DFT results

According to r2SCAN+D4, a (1 0 1)-oriented CaCu4Zn2 surface (I4/mmm) (7.8 Å thin film) has a density of states within about 0.2 eV of the Fermi level of 0.405 states/eV per atom.
According to PBEsol, a neutral vacancy on the Ca sublattice (13-fold site) in Ca2Pd3Sn2 (R3m) (28-atom host supercell) (remark: doubtful: the cell, or its vacuum, may be too small for this result) has a density of states within about 0.4 eV of the Fermi level of 0.548 states/eV per atom.
According to PET-OMat-S (machine-learned potential), Bi on the S site in chalcopyrite copper indium disulfide (I-42d) (1 out of 16) has a substitution energy of 2.05 eV.
At the LDA level, a (001) film of Ta4Mo (about 8 Å thick ({100} on the underlying cubic axes), with Zr for the outermost Ta) shows a density of states within about 0.2 eV of the Fermi level of 1.060 states/eV per atom.
At the mBEEF level, the (100) surface of CaTiIr2Ge (I-4m2) (8.1 Å film) shows a density of states within about 0.2 eV of the Fermi level of 0.647 states/eV per atom.
At the PET-OMat-S (machine-learned potential) level, Ru3Co2RhAl6 (Cmmm) shows a shear modulus (Hill average) of 101.8 GPa, a Young's modulus (Hill average) of 257.9 GPa, a highest zone-centre vibration of the computed cell of 368.1 cm⁻¹, an energy of mixing from RuCoAl2 and RuRhAl2 in the P4/mmm structure of 7.903 meV/atom, a Poisson's ratio (Hill average) of 0.266 and a longitudinal speed of sound in a polycrystal of 6.609 km/s.
According to HSE06, the (010) surface of Rb5Cl4I (C2/m) (9.4 Å film) has an ionization potential of 5.94 eV.
According to r2SCAN, americium(III) oxychloride (P4/nmm) (remark: doubtful) has a density of states within about 0.4 eV of the Fermi level of 0.761 states/eV per atom and a spin polarisation near the Fermi level of 100 %.
In experiments on MgZn2O3 (alloy, P63mc), the band gap is 3.99 eV (film, optical transmission). According to PBE0, MgZn2O3 (Amm2) has a calculated widest gap near the Fermi level of 3.625 eV and a calculated gap between filled and empty levels of 3.625 eV.
According to PBEsol, Hg substituting for Au in Ba2Pd4AuGe3 (P-4m2) (1 in 4) has a substitution energy of -0.12 eV.
According to PBEsol, Al substituting for Zn in MgCd2Zn2O5 (I-4m2) (1 in 10) has a substitution energy of -3.69 eV.
According to HSE06, a (0 0 1)-oriented WTiO4 surface (P21) (5.1 Å thin film) has a calculated smallest direct gap of 1.361 eV.
According to r2SCAN, a (0 1 0)-oriented Y6PdCu5 surface (Cmmm) (21.8 Å thin film) has a mean distance to the nearest neighbour of 2.905 Å, a distance between the film's outermost nuclei of 19.77 Å and a shortest distance between two atoms of 2.807 Å.
According to r2SCAN, ordered Zr0.8Ti0.2In (P4/mmm) has a lattice constant a of 3.113 Å and a lattice constant c of 22.01 Å.
According to r2SCAN, a (0 1 0)-oriented Nb2TiVO8 surface (Cmmm) (10.0 Å thin film) (remark: doubtful: the cells may differ in a second way, such as a distortion that only some of them made, so their differences needn't come from the stated change) has a surface energy of 0.56 J/m².
At the PBEsol level, neutral Ag on the Y site (site 2 of 2) in Y3AgGa12 (P4/mmm) (32-atom simulation cell, with respect to the elemental phases) shows a formation energy of 2.86 eV.
At the B1WC level, Pt on the Si site in thortveitite-type YPS (1 out of 6) shows a calculated widest gap near the Fermi level of 2.518 eV and a calculated gap between filled and empty levels of 2.518 eV.
According to r2SCAN, CsLiCdO2 (C2/m) has a lattice constant a of 11.53 Å, a lattice constant b of 3.681 Å and a lattice constant c of 8.384 Å.
According to TM, Ti on the Zr site in HfZr2NbN4 (P4/mmm) (1 out of 8) has a density of states within about 0.4 eV of the Fermi level of 0.341 states/eV per atom.
According to LDA, ordered BaIn2.5AlGa0.5 (P-4m2) (remark: doubtful: it includes the strain energy of another functional's geometry) has an energy of mixing from Ba2In5Al3 and Ba2In5Ga3 in the P-4m2 structure of -3.734 meV/atom.
According to PBEsol, a (1 1 0)-oriented Sc5Ir4Ga surface (P4/mmm) (6.8 Å thin film) has a calculated band gap of 0.00 eV.
At the PBEsol level, neutral Hf on the Ti site in HfNbTi2O8 (Immm) (36-atom host supercell) shows a density of states within about 0.4 eV of the Fermi level of 0.435 states/eV per atom, a spin polarisation near the Fermi level of 27.25 %, a net spin moment of the cell of 2.357 μB and a largest spin moment on one atom of 0.270 μB.
According to PBEsol, ordered In0.8Al0.2P0.8Sb0.2 (I-4m2) has an elastic Debye temperature of 284.7 K.
At the PBEsol level, neutral H at an interstitial site in Hf4NbCN4 (R3m) (30-atom simulation cell, with respect to the elemental phases) (remark: doubtful: it relaxed to a cell whose proportions differ from the given one's by over 8%) shows a formation energy of 1.40 eV.
At the PBEsol level, a (0 1 0)-oriented ZrNbNiP surface (P21/m) (3.6 Å thin film) shows a calculated band gap of 0.00 eV.
At the PBEsol level, a (11-20)-oriented Sc4C2SbTe surface (P-6m2) (6.9 Å thin film) shows an ionization potential of 3.84 eV.
According to HSEsol, In4Sn4Bi3Sb (P-43m) (remark: doubtful) has a density of states within about 0.4 eV of the Fermi level of 0.226 states/eV per atom.
At the PBEsol level, CrPdAs (Pnma) shows a density of states within about 0.4 eV of the Fermi level of 0.361 states/eV per atom, a spin polarisation near the Fermi level of 53.61 %, a shear modulus (Hill average) of 47.02 GPa, a Young's modulus (Hill average) of 127.9 GPa, a largest spin moment on one atom of 3.017 μB and a Poisson's ratio (Hill average) of 0.360.
According to r2SCAN, a (1 1 0)-oriented HfTi2C2N surface (I4mm) (8.8 Å thin film) has a work function of 3.58 eV.
At the HSE06 level, Se on the I site in Li3ClI2 (Imm2) (1 out of 10) shows a lattice constant a of 4.177 Å, a lattice constant b of 12.96 Å, a lattice constant c of 6.153 Å, a mean distance from the doped site to its 4 nearest neighbours of 2.606 Å and a change in volume per atom of -1.925 %.
Experimentally, CuCd2InSe4 (alloy, F-43m) has a band gap of 1.05 eV. According to HISS, CuCd2InSe4 (Cm) has a calculated smallest direct gap of 1.076 eV.
At the PBEsol+SOC level, TiAgAl2 (I-4m2) shows a bulk modulus of 114 GPa.